Calculated properties

## YCuZn (space group Imm2)
LDA results
N(E) within ~0.2 eV of E_F: 0.811 states/eV per atom

## Cu₂NiWO₆ (space group R3)
r2SCAN results
remark: doubtful: the run may have ended in a false, metastable or unconverged electronic or spin state
N(E) within ~0.2 eV of E_F: 0.941 states/eV per atom
spin polarization near the Fermi level: -1.39 %
largest atomic spin magnetic moment: 0.377 μ_B

## NdMn₂Si₂ (space group I4/mmm), uniaxial strain ε = -2% along [001]
PBEsol results
N(E) within ~0.2 eV of E_F: 1.562 states/eV per atom
spin polarization near the Fermi level: 58.12 %
largest atomic spin magnetic moment: 2.855 μ_B
total energy per atom referenced to zero strain: 2.642 meV/atom
applied uniaxial stress (σ > 0 for tension): -2.654 GPa
experimental value: unstrained NdMn2Si2 (I4/mmm): ordered moment 2.83 μB (for Nd, 1.6 K, neutron diffraction)

## RuCoAl₂ (space group P4/mmm), uniaxial strain ε = +2% along [110]
PBE results
N(E) within ~0.2 eV of E_F: 0.568 states/eV per atom
avg. Fermi velocity v_F: 4.197 10⁵ m/s

## TiMoSe₃Te (space group P3m1), fixed WMoSe₃Te cell
LDA results
N(E) within ~0.2 eV of E_F: 0.323 states/eV per atom

## GaGe (space group I4̄m2), fixed SnGe cell
PBE results
N(E) within ~0.2 eV of E_F: 0.581 states/eV per atom

## HfTaTi₂Si₄ (space group Pmmm)
PBEsol results
N(E) within ~0.2 eV of E_F: 0.564 states/eV per atom

## PbSi₅ (space group P3m1)
r2SCAN results
N(E) within ~0.2 eV of E_F: 0.110 states/eV per atom
modulus of rigidity (Hill average): 46.19 GPa
VRH Young's modulus: 115.1 GPa
c11: 138.5 GPa
c12: 48.05 GPa
c13: 35.39 GPa

## Rb₂PbClF₆ (space group Fm3̄m)
r2SCAN results
N(E) within ~0.2 eV of E_F: 0.888 states/eV per atom

## LaRh2InSb (space group I4mm)
LDA results
N(E) within ~0.2 eV of E_F: 0.715 states/eV per atom

## Zn₆InBi (space group R3̄m)
PBE results
N(E) within ~0.2 eV of E_F: 0.360 states/eV per atom

## MoWP₂Br₂ (space group P6̄m2)
LDA results
N(E) within ~0.2 eV of E_F: 0.862 states/eV per atom